CaV2O6 (space group C2/m), +0.5% uniaxial strain along [001] by GGA-PBEsol -> low-frequency dielectric constant 10.9; vs observed: unstrained CaV2O6 (C2/m): static permittivity 10.2 (ceramic, microwave frequency)
monoclinic Mg2Zn3O5 (space group Cm), cell parameters taken from Cd2Zn3O5 by evGW@r²SCAN -> calculated band-gap energy 3.78 eV; vs observed: Zn0.6Mg0.4O (alloy, wurtzite, P63mc): optical gap 4.35 eV (film, 298 K, approximate, excitonic absorption edge, barrier layers, optical transmittance)
C40 TiSi2 (space group P6_222) by HSE -> atomic volume 13.9 Å³ per atom; vs observed: TiSi2 (Fddd): volume 14.14 Å³/atom (diffraction)
orthorhombic SrAuSb (space group Amm2) by SOGGA11 -> DOS within ~0.4 eV of EF 0.253 states/eV per atom
La4Sc2O9 (space group P3m1) by r²SCAN -> formation energy -3.60 eV/atom
trigonal Sc2Cu2GeSn (space group P3m1) by GGA-PBEsol (remark: doubtful) -> direction-averaged Drude plasma frequency 2.136 eV, c-axis Drude plasma frequency 1.458 eV, c-axis resistivity–mean free path product 91.20 10⁻¹⁶ Ω m²
hexagonal Na2Be2PAs (space group P-6m2) by LDA+SOC -> conduction-band effective mass 0.51 m_e
orthorhombic ScGe2TaO6 (space group Amm2) by r²SCAN (remark: without LO-TO splitting) -> highest phonon wavenumber at q = 0 (without LO–TO splitting) 759 cm^-1
hexagonal MoNiRu (space group P-6m2), cell parameters taken from MoNiCu by HSE -> net magnetization 0.49 μB/atom
cubic Cs3SO4H (space group P-43m) by PBEsol+D3 -> wavenumber of the lowest-lying optical phonon at the Brillouin zone centre (negative if imaginary) -37.33 cm^-1
trigonal V4As2CN (space group P-3m1) by GGA-PBEsol -> B0 222 GPa
alpha-V2O5 (space group Pmmn), under uniaxial strain of +4.5% in the [010] direction, other dimensions fixed by GGA-PBEsol -> wavenumber of the lowest-lying optical phonon at the Brillouin zone centre (negative if imaginary) 70.38 cm^-1